Simulation summary

YCu2BiO2Se2 [Cmm2, orthorhombic], P4mm ordered phase / HSE / volume: 17 Å3/atom
H3GaNF3 [Aem2, orthorhombic], (010) in-plane biaxial strain of +2.25% / PET-OMat-S+D3(BJ) (machine-learned potential) / volume: 9 Å3/atom; vs experiment: unstrained H3GaNF3 (Aem2): volume = 9.14 Å³/atom (diffraction)
Sr2AuP [R3m, rhombohedral] / LC-ωPBE+SOC / volume: 32 Å3/atom
TiTaCo3Cu [R3m, rhombohedral] / EAM (force field) / volume: 13 Å3/atom
In2Ge2O7 [Fd-3m], +0.75% biaxial strain in the (111) plane / HSE / volume: 11 Å3/atom; vs experiment: unstrained In2Ge2O7 (C2/m): volume = 12.73 Å³/atom (300 K, diffraction)
CaCoNi2Ga4 [R-3m, rhombohedral], (10-10) in-plane biaxial strain of -0.75% / MACE-MPA-0 (machine-learned potential) / volume: 16 Å3/atom
ZrRu2N [P4/nmm, tetragonal] / HSE12s (remark: doubtful) / volume: 13 Å3/atom
CoPSe4 [C2/m, monoclinic] / rev-vdW-DF2 / volume: 20 Å3/atom
MoNi4Cu [I422] / EAM (force field) / volume: 14 Å3/atom
Nb5Ag2 [I4/mmm, tetragonal] / GGA-PBEsol / volume: 17 Å3/atom
Ti2V4MoWC4 [Cm, monoclinic] / HSE / volume: 11 Å3/atom
Sc4Au3Cu [P4/mmm], +0.75% biaxial strain in the (001) plane / MACE-MPA-0 (machine-learned potential) / volume: 19 Å3/atom
indium bismuthide (InBi) [P4_2/mnm, tetragonal] / mBEEF / volume: 40 Å3/atom; vs experiment: InBi (P4/nmm): volume = 29.88 Å³/atom (diffraction)
NiCuPt [Imma, orthorhombic], at p = 4.5 GPa / GGA-PBEsol / volume: 12 Å3/atom
MgAg2TeSe4 [Imma] / SevenNet-0 (machine-learned potential) / volume: 23 Å3/atom
MgK2SnS4 [P-42m, tetragonal] / OFR2 / volume: 29 Å3/atom